{"formula": "hexagonal MoP", "case": "biaxial ε∥ = -1%, (11-20) plane", "xc": "r2SCAN+rVV10", "density of states within about 0.2 eV of the Fermi level [states/eV per atom]": 0.372, "mean Fermi velocity [10⁵ m/s]": 6.411, "Drude plasma energy (mean over directions) [eV]": 5.565, "resistivity times mean free path, ρλ (mean over directions) [10⁻¹⁶ Ω m²]": 11.28, "energy relative to the unstrained cell [meV/atom]": 4.394, "mean in-plane stress, positive in tension [GPa]": -4.990}
{"formula": "NOSe2", "sg": "No. 2", "case": "0.5 GPa", "xc": "r2SCAN+D3(BJ)", "lattice constant a [Å]": 4.100, "lattice constant b [Å]": 7.825, "lattice constant c [Å]": 10.29, "density [g/cm³]": 4.147, "mean distance to the nearest neighbour [Å]": 1.712, "shortest distance from N to its first shell of neighbours [Å]": 1.713}
{"formula": "BaCu4Pt2", "sg": "No. 139", "xc": "HSE03", "volume [Å³/atom]": 17}
{"formula": "Y3PdZn2", "sg": "P4/mmm", "xc": "r2SCAN", "resistivity times mean free path, ρλ (along c) [10⁻¹⁶ Ω m²]": 21.18}
{"formula": "Hg5MgSe4Te2", "sg": "No. 156", "xc": "PBEsol+D3", "energy of formation [eV/atom]": -0.3}
{"formula": "IO6PtRb", "sg": "No. 149", "xc": "PBEsol", "static permittivity": 7}
{"formula": "D019 Co3W", "case": "biaxial ε∥ = -1.5%, (10-10) plane", "experiment": "unstrained Co3W (P63/mmc): volume 11.69 Å³/atom (diffraction)", "xc": "r2SCAN", "volume [Å³/atom]": 11}
{"formula": "Ag2Cu3Pt", "sg": "No. 10", "xc": "SevenNet-l3i5 (machine-learned potential)", "lowest optical phonon at the zone centre (negative if imaginary) [cm⁻¹]": 49.59}
{"formula": "RuPd5", "sg": "P-62m", "xc": "r2SCAN", "theoretical band gap [eV]": 0.0}
{"formula": "AlHO3Sr2", "sg": "No. 107", "case": "biaxial ε∥ = -3%, (110) plane", "xc": "r2SCAN", "static permittivity": 10}
{"formula": "Ga2GeRh2", "sg": "No. 164", "xc": "PBEsol", "energy of formation [eV/atom]": -0.5}
{"formula": "CoRh2Pd", "sg": "I-4m2", "xc": "r2SCAN", "density [g/cm³]": 11.22, "mean distance to the nearest neighbour [Å]": 2.681, "lattice constant a [Å]": 3.792, "lattice constant c [Å]": 7.642, "mean distance from the Pd site to its 12 nearest neighbours [Å]": 2.688}
{"formula": "BrINbS2", "sg": "No. 2", "xc": "rVV10", "volume [Å³/atom]": 27}
{"formula": "LuPt2Al3", "sg": "P6/mmm", "xc": "r2SCAN", "volume [Å³/atom]": 17}
{"formula": "Al3As3InSb", "sg": "No. 156", "case": "biaxial ε∥ = -3%, (10-10) plane", "xc": "DD-RSH-CAM", "theoretical smallest direct gap [eV]": 0.989}
{"formula": "AlN", "sg": "Fm-3m", "experiment": "AlN (P63mc): cohesive energy 5.76 eV per atom (heats of formation)", "xc": "AFQMC", "cohesive energy [eV/atom]": 5.658}
{"formula": "Lu2TaNbSe8", "sg": "C2", "xc": "r2SCAN", "volume [Å³/atom]": 24}
{"formula": "Ta3Nb5Pt2", "sg": "Amm2", "xc": "PBEsol", "energy of formation [eV/atom]": -0.2}
{"formula": "CsK2ScP2O8", "sg": "P-3m1", "experiment": "volume 14.72 Å³/atom (293 K, diffraction)", "xc": "PBEsol", "volume [Å³/atom]": 15}
{"formula": "Au2KPSe4", "sg": "No. 23", "case": "1.5 GPa", "xc": "evGW0@r2SCAN", "theoretical band gap [eV]": 2.0}
{"formula": "MgCu2Zn", "sg": "Fm-3m", "xc": "PBEsol", "density of states within about 0.2 eV of the Fermi level [states/eV per atom]": 0.264, "mean Fermi velocity [10⁵ m/s]": 12.26, "shear modulus (Hill average) [GPa]": 37.58, "Young's modulus (Hill average) [GPa]": 100.5, "elastic constant C11 [GPa]": 118.3, "elastic constant C12 [GPa]": 95.46}
{"formula": "K2S3SeY2", "sg": "No. 8", "xc": "PBEsol", "remark": "doubtful: it relaxed to a cell whose proportions differ from the given one's by over 8%", "hole mass (harmonic mean over directions) [m_e]": 0.520, "shear modulus (Hill average) [GPa]": 24.84, "Young's modulus (Hill average) [GPa]": 62.51, "highest zone-centre vibration of the computed cell [cm⁻¹]": 264.6, "energy of mixing from KYS2 and KYSe2 in the P-3m1 structure [meV/atom]": 4.204, "Poisson's ratio (Hill average)": 0.258}
{"formula": "Ca3SSe2", "sg": "No. 164", "case": "1 GPa", "xc": "PBEsol", "lowest optical phonon at the zone centre (negative if imaginary) [cm⁻¹]": 102.3, "mean lattice thermal conductivity at 300 K [W/(m K)]": 9.258, "lattice thermal conductivity across the c axis at 300 K [W/(m K)]": 9.592, "lattice thermal conductivity along the c axis at 300 K [W/(m K)]": 8.591, "mean lattice thermal conductivity at 300 K with a single isotope of each element [W/(m K)]": 9.763}
{"formula": "Ge2N4Sn", "sg": "No. 74", "xc": "r2SCAN", "theoretical smallest direct gap [eV]": 1.187}